{"compound": "NbGa3", "space_group": "I4/mmm", "system": "at 5 GPa", "experiment": "NbGa3 (I4/mmm) at ambient pressure: volume = 15.69 Å³/atom (diffraction)", "method": "MACE-MPA-0 (machine-learned potential)", "V/N [Å^3/atom]": 15}
{"compound": "V2W3C2N3", "space_group": "Pm, monoclinic", "system": "-3% biaxial strain in the (001) plane", "method": "LDA", "V/N [Å^3/atom]": 9}
{"compound": "BiSbTe3", "space_group": "R3m, rhombohedral", "system": "at 3 GPa", "method": "PET-OMat-S+D3(BJ) (machine-learned potential)", "V/N [Å^3/atom]": 31}
{"compound": "TlCdFeF6", "space_group": "P-31c, trigonal", "method": "PBE+U", "V/N [Å^3/atom]": 16}
{"compound": "Ga4NSb3", "space_group": "P-4m2", "method": "LDA", "V/N [Å^3/atom]": 23}
{"compound": "ZrSi4C3Ge2", "space_group": "R3m", "system": "at 3 GPa", "method": "PBEsol", "V/N [Å^3/atom]": 14}
{"compound": "WMoN2", "space_group": "Pmm2", "system": "-1% biaxial strain in the (100) plane", "method": "r2SCAN", "V/N [Å^3/atom]": 10}
{"compound": "A15 Ta3Ge", "method": "rSCAN", "V/N [Å^3/atom]": 17}
{"compound": "ordered W0.5Mo0.5Te2", "space_group": "P-6m2, hexagonal", "method": "rev-vdW-DF2", "V/N [Å^3/atom]": 26}
{"compound": "V4In2O9", "space_group": "C2/m, monoclinic", "method": "PBE+U", "V/N [Å^3/atom]": 14}
{"compound": "TiCoNi2Ge4", "space_group": "Pm, monoclinic", "method": "PBEsol", "V/N [Å^3/atom]": 14}
{"compound": "ordered AlP0.5As0.5", "space_group": "P3m1, trigonal", "method": "r2SCAN", "V/N [Å^3/atom]": 22}
{"compound": "CoPtCu2", "space_group": "Pmmm, orthorhombic", "method": "PBEsol", "V/N [Å^3/atom]": 12}
{"compound": "Sn2SiGe3", "space_group": "Cm", "system": "+1% uniaxial strain along [010]", "method": "PET-OMAD-S (machine-learned potential)", "V/N [Å^3/atom]": 26}
{"compound": "HfVN2", "space_group": "Ama2", "method": "SevenNet-l3i5 (machine-learned potential)", "V/N [Å^3/atom]": 10}
{"compound": "Hf2ZrCN2", "space_group": "C2, monoclinic", "system": "C2 order", "method": "PET-OMat-S (machine-learned potential)", "V/N [Å^3/atom]": 12}